ordered InSe0.5S0.5 (space group Pmn21), (100) surface, slab thickness = 4.1 Å; HSE06@PBE; electron affinity (EA) 4.35 eV
β-SbO2 (space group C2/c), (001) surface, 9.2 Å film; DFT-PBEsol; E_surf 1.24 J/m2
NbS2Cl2 (space group C2/m); PBE+D3(BJ); ΔE_f -1.18 eV/atom
TiPtNiAl3 (space group Amm2), (010) surface, 3.9 Å film; DFT-r2SCAN; calculated energy band gap 0.00 eV
rhombohedral Bi2Se3 (space group R-3m), sheet, 1 layer; r²SCAN+D3(BJ); cleavage energy 0.31 J/m2
cobalt (Co) (space group Fm-3m), (111) surface, slab thickness = 10.0 Å; DFT-PBE; net magnetization 1.63 μ_B/atom
CuPt-ordered In0.5Ga0.5As (space group R3m), (11-20) surface, slab thickness = 12.5 Å; PBEsol+D3 (remark: doubtful: it includes the strain energy of another functional's geometry); E_surf 0.75 J/m2
3R-molybdenum diselenide, isolated sheet, 2-layer; TPSS; conduction-band effective mass 0.68 m₀
BeFeCoSi (space group F-43m), (110) surface, 9.4 Å film; DFT (LDA) (remark: doubtful); WF 5.20 eV
CdPbSSe (space group R3m), neutral selenium-site vacancy, 28 atoms/cell; DFT-PBE; average outward movement of the atoms coordinating the defect site -0.077 Å; largest atomic shift in the host crystal 0.360 Å
LiC (space group Immm), substitutional gallium impurity at the carbon site, 1 in every 16 substituted; DFT-PBE; net spin magnetisation per cell 1 μB; largest local spin magnetic moment μ_spin 0.266 μB
Co3Ag (space group Pm-3m); DFT-PBE; net magnetization 1.31 μ_B/atom
Fe3Ge (space group Pm-3m); DFT-PBEsol; electronic density of states near the Fermi level (within about 0.2 eV) 0.773 states/eV per atom; average band velocity magnitude at E_F 2.488 10⁵ m/s; spin polarization P close to the Fermi level -58.76 %; largest local spin magnetic moment μ_spin 2.157 μB; vs expt.: ordered moment = 2.2 μB (for Fe, magnetization and Mossbauer spectroscopy)
ScMn2S3 (space group Immm); DFT-PBEsol; electronic density of states near the Fermi level (within about 0.4 eV) 0.415 states/eV per atom; spin polarization P close to the Fermi level -42.88 %; largest local spin magnetic moment μ_spin 4.041 μB; Drude plasma energy ħω_p averaged over directions 3.865 eV; directionally averaged resistivity–mean free path product 17.09 10⁻¹⁶ Ω m²; mixing energy relative to ScS and MnS in the Fm-3m structure -17.15 meV/atom
bismuth oxyselenide (Bi2O2Se) (space group I4/mmm); DFT-PBEsol; a-axis lattice constant 3.877 Å; unit-cell edge length c 12.15 Å; D_calc 9.618 g cm⁻³; avg. NN distance r_NN 2.506 Å; shortest interatomic contact 2.317 Å; vs expt.: a = 3.88, c = 12.16 Å (tetragonal layered)
SnSi2Ge3 (space group I-4m2), Bi substituting for Sn, 1 in 5; DFT-PBE; substitution energy 0.90 eV
NbAlPb2O6 (space group P4/mmm), neutral lead on the aluminum site, 40 atoms/cell; DFT (LDA) (remark: doubtful); net spin magnetisation per cell 0.104 μB; largest local spin magnetic moment μ_spin 0.010 μB
SnHf2Ba3O9 (space group P4/mmm), substitutional yttrium impurity at the barium site (site 2 of 2), 1 in every 6 substituted; DFT-PBEsol; substitution energy 0.81 eV
HgMnO3 (space group Pm-3m), neutral Hg-on-Mn antisite, 40-atom cell; DFT (LDA); net spin magnetisation per cell 19.52 μB; largest local spin magnetic moment μ_spin 2.826 μB
silver tetrathiophosphate (Ag3PS4) (space group Pmn21), (100) surface, slab thickness = 7.5 Å; PBE0@PBE; ionisation energy 6.88 eV
Cd2CaAs2 (space group P-3m1), (11-20) surface, slab thickness = 8.9 Å; PBE+D3; ionisation energy 4.27 eV
ordered Sn0.2Si0.3Ge0.5 (space group C2); DFT-PBEsol; calculated maximum gap around the Fermi energy 0.426 eV; calculated occupied-unoccupied gap 0.426 eV
NbTiC2 (space group R-3m), (10-10) surface, slab thickness = 3.6 Å; DFT-PBE; electronic density of states near the Fermi level (within about 0.2 eV) 0.378 states/eV per atom
hafnium orthosilicate (HfSiO4) (space group P63mc), (10-10) surface, slab thickness = 5.1 Å; DFT-PBEsol; ionisation energy 7.65 eV